| Compound | Symmetry | Case | Theory | Calculated minimum direct band gap [eV] | experiment |
|---|---|---|---|---|---|
| ordered AlP<sub>0.4</sub>As<sub>0.6</sub> | R3m | - | r2SCAN+D3(BJ) | 2.587 | - |
| anatase TiO<sub>2</sub> | I4<sub>1</sub>/amd | +1% uniaxial strain along [110] | r2SCAN | 2.795 | unstrained TiO2 (anatase, I41/amd): smallest direct gap = 3.98 eV (experiment quoted from earlier work) |
| Mg<sub>2</sub>AlTaO<sub>6</sub> | P4/mmm | - | PBE | 2.529 | - |
| fluorite ZrO<sub>2</sub> | - | at 6 GPa | PBEsol | 3.831 | ZrO2 (monoclinic, P21/c) at ambient pressure: smallest direct gap = 5.3 eV (electron energy loss spectroscopy) |
| BiAsO<sub>4</sub> | I-4 | - | HSE06@PBE | 4.688 | - |
| InGaO<sub>3</sub> | R3c | - | PBE0@PBE | 4.054 | InGaO3 (β-Ga2O3 type, C2/m): band gap = 3.3 eV (approximate) |
| h-BN | - | - | rev-vdW-DF2 | 3.570 | BN (hexagonal layered, P63/mmc): smallest direct gap = 6.36 eV (film, 300 K, photocurrent excitation spectroscopy) |
| MgZnHgTe<sub>3</sub> | Imm2 | -2% biaxial strain in the (001) plane | SCAN | 0.841 | - |
| La<sub>2</sub>ScAlO<sub>6</sub> | P4/mmm | at 2.5 GPa | HSE03 | 4.100 | - |
| TiSiO<sub>4</sub> | Cmmm | +0.8% biaxial strain in the (010) plane | GW (G0W0@PBE) | 2.768 | - |
| In2GaAlN4 | Cm | +1.5% uniaxial strain along [100], other dimensions held | HSE06@PBE | 1.483 | - |
| Cs2LiLaI6 | Fm-3m | - | PBE0@PBE | 5.068 | - |